HSE06 gives the (1 1 0) face of cubic TiAuAl intermetallic (space group F4̄3m) (12.8 Å film) a computed Eg (direct) of 0.358 eV. PBEsol gives the (1 1 0) face of monoclinic Pb₂Sn₄S₃Se₃ (space group P2/m) (10.8 Å film) a computed Eg (direct) of 0.286 eV. r2SCAN+SOC predicts that the (100) surface of Na5GaGe2 (space group P21/m) (11.1 Å film) (remark: doubtful: the gap is so narrow that the bands may be crossed or inverted) has a computed Eg (direct) of 0.589 eV. r2SCAN predicts that the (010) surface of BeCuGaSe3 (space group Cm) (3.8 Å film) has a computed Eg (direct) of 1.902 eV. LDA gives the (112̄0) face of rhombohedral CuSiAsS (space group R3m) (9.4 Å film) a computed Eg (direct) of 0.617 eV. r2SCAN gives the (11-20) surface of Sr2CN2F2 (space group P-3m1) (8.0 Å film) a computed Eg (direct) of 3.332 eV. r2SCAN gives the (0 1 0) face of monoclinic Sr₂GeNAs (space group P2₁/m) (5.9 Å film) a computed Eg (direct) of 0.565 eV. HSE06 gives the (1 0 0) face of tetragonal ordered CdSe₀.₈Te₀.₂ (space group I4̄) (14.6 Å film) a computed Eg (direct) of 1.560 eV. In experiments on CdSe0.8Te0.2 (alloy, P63mc), the band gap is 1.56 eV (film, optical absorption). HSE06 predicts that trigonal HgZn₃S₃Te (space group P3m1) has a computed Eg (direct) of 0.721 eV. TM gives TeO2 (space group Fdd2) a computed Eg (direct) of 4.038 eV. In the lab, TeO2 (alpha-TeO2 (paratellurite), P41212) shows a smallest direct gap of 3.79 eV (powder, diffuse reflectance spectroscopy). HSE06 predicts that orthorhombic strontium yttrium telluride SrY₂Te₄ (space group Cmcm) has a computed Eg (direct) of 1.614 eV. r2SCAN gives the (1 0 0) face of tetragonal caesium uranate (space group I4/mmm) (6.5 Å film) a computed Eg (direct) of 0.635 eV. HSE12 predicts that the (11-20) surface of AgCl (space group R3m) (4.2 Å film) has a computed Eg (direct) of 3.830 eV. When bulk AgCl (phase not stated) is measured, the smallest direct gap is 5.46 eV (4.2 K, exciton peak plus binding energy, optical absorption). PBEsol predicts that orthorhombic magnesium zinc oxide MgZn₂O₃ (space group Pmn2₁) has a computed Eg (direct) of 1.184 eV. Experimentally, MgZn2O3 (alloy, P63mc) has a band gap of 3.99 eV (film, optical transmission). HISS predicts that the (1 1 0) face of tetragonal ordered Mg₀.₅Hg₀.₅Te (space group I4̄2d) (11.4 Å film) has a computed Eg (direct) of 2.388 eV. HISS predicts that the (101̄1) face of hexagonal Zr₂N₂Se (space group P6₃/mmc) (6.1 Å film) has a computed Eg (direct) of 2.085 eV. HSE06 gives the (112̄0) face of hexagonal Sc₄SnC₂Se (space group P6̄m2) (8.5 Å film) a computed Eg (direct) of 0.516 eV. HSE06 predicts that a two-dimensional (2D) nanosheet of 14H-plumbous iodide (space group P3m1) (4 layers) has a computed Eg (direct) of 3.012 eV. Experiment gives PbI2 (R-3m) a band gap of 2.8 eV (film, 2 layers, scanning tunnelling spectroscopy). N12 gives a two-dimensional (2D) nanosheet of monoclinic Bi₂Sb₄Se₄Te₅ (space group Cm) (1 layer) a computed Eg (direct) of 0.768 eV. r2SCAN gives the (1 0 0) face of orthorhombic hafnium(IV) oxide (space group Pmn2₁) (5.1 Å film) a computed Eg (direct) of 3.357 eV. Experimentally, bulk HfO2 (monoclinic, P21/c) has a smallest direct gap of 5.61 eV (powder, 300 K, diffuse reflectance). LDA gives the (001) surface of Si (space group C2/m) (12.5 Å film, hydrogen-capped) a computed Eg (direct) of 0.649 eV. Experimentally, bulk Si (phase not stated) has a smallest direct gap of 3.4 eV (4 K). HISS predicts that the (0 1 0) face of monoclinic Ca₅As₄P₄ (space group C2/m) (18.1 Å film) has a computed Eg (direct) of 2.184 eV. HSE03 predicts that the (100) surface of MgCd2SSe2 (space group Cmc21) (12.6 Å film) has a computed Eg (direct) of 2.687 eV. HISS predicts that the (0 1 0) face of monoclinic AgH₃NBr (space group P2₁/m) (11.8 Å film) has a computed Eg (direct) of 4.280 eV. vdW-DF2 predicts that the (1 0 0) face of orthorhombic SrSbO₂Cl (space group Cmcm) (5.6 Å film) has a computed Eg (direct) of 1.923 eV. r2SCAN predicts that orthorhombic sodium lithium telluride NaLiTe (space group Pnma) has a computed Eg (direct) of 3.131 eV. r2SCAN+D3(BJ) predicts that a sheet of Zr3Se4Te2 (space group C2/m) (2 layers) (remark: doubtful: the gap is so narrow that the bands may be crossed or inverted) has a computed Eg (direct) of 0.369 eV. SCAN gives antifluorite dilithium sulfide (space group Fm3̄m) a computed Eg (direct) of 4.983 eV. MS1 predicts that the (0001) face of hexagonal LaH₃O₃ (space group P6₃/m) (9.5 Å film) has a computed Eg (direct) of 4.485 eV. r2SCAN+D3(BJ) gives a sheet of Bi3Sb3S4Te5 (space group P1) (1 layer) a computed Eg (direct) of 1.195 eV. HSE06 gives the (101̄1) face of trigonal sodium thorium arsenide Na₂ThAs₂ (space group P3̄m1) (17.2 Å film) a computed Eg (direct) of 0.658 eV. TASK predicts that a two-dimensional (2D) nanosheet of monoclinic hafnium platinum sulfide Hf₃PtS₈ (space group P2/m) (1 layer) has a computed Eg (direct) of 2.154 eV.